First-principles data

monoclinic GeP
functional: HSE06
remark: it relaxed far from the starting structure
computed electronic band gap: 1.85 eV
expt.: band gap = 0.9 eV